As2K3Na2Rb (P3m1, #156), neutral sodium vacancy (V_Na) (site 1 of 2), 32-atom supercell, elemental reference states by r2SCAN+rVV10 -> E_form 1.36 eV
Co4Cr (0 0 1) (I4/m, #87), slab thickness = 3.4 Å by HSE06 (remark: doubtful: the cells may be in different spin or electronic states, so their differences needn't come from the stated change) -> magnetic moment 2.49 Bohr magnetons per atom
ScZrRuAg (P4mm), (110) surface, 4.5 Å film by HSEsol+SOC -> calculated Eg 0.00 eV
iron dinitride (Pnnm, #58), nickel dopant on an iron site (Ni_Fe), 1 of 8 replaced by PET-OMat-S (machine-learned potential) -> substitution energy 0.41 eV
Mg13Mn (C2/m, #12) by r²SCAN (remark: not the ground state) -> DOS within ~0.4 eV of EF 0.415 states/eV per atom, spin polarisation near the Fermi level -16.19 %, largest on-site spin moment 3.840 μ_B
As2O6Sr (10-11) (P63/mcm, #193), slab thickness = 7.9 Å by HSE03 -> electron affinity χ 3.28 eV
CdClI (P21/m, #11), 2D sheet, 2 ML by rVV10 -> E_vac − E_VBM 6.46 eV
H2NaO4S2 (C2, #5), tellurium dopant on a sulfur site (Te_S) (3-fold site), 1 of 8 replaced by r²SCAN (remark: doubtful) -> lattice parameter b 6.411 Å
AuSnSrZn2 (1 0 0) (I4mm, #107), slab thickness = 4.4 Å by SevenNet-l3i5 (machine-learned potential) -> surface energy σ 0.47 J/m^2
GaAl2AsSb2 (Cm), (010) surface, 4.2 Å film by HSE06 -> calculated Eg 2.10 eV
scandium bromide, 2D sheet by HSE06 -> lattice parameter along the a axis 6.778 Å, thickness between the outermost atoms 3.053 Å
zinc aluminate (Cmcm, #63) by SevenNet-0+D3(BJ) (machine-learned potential) -> mean atomic volume 8.8 Å3/atom; vs experiment: ZnAl2O4 (Fd-3m): volume = 9.46 Å³/atom (diffraction)
Zn4SeS3 (Cm) by r²SCAN -> mean atomic volume 20.2 Å3/atom
CoTi (0 0 1) (Cmcm, #63), slab thickness = 4.0 Å by r2SCAN+rVV10 -> DOS within ~0.2 eV of EF 0.905 states/eV per atom
CaCuGaPd (11-20) (R3m, #160), slab thickness = 12.8 Å by PBEsol -> DOS within ~0.2 eV of EF 0.525 states/eV per atom
Br2ISc (C2/m, #12) by PET-OMat-S+D3(BJ) (machine-learned potential) -> Voigt–Reuss–Hill shear modulus 7.74 GPa, VRH-averaged elastic modulus E 19.94 GPa, νH 0.289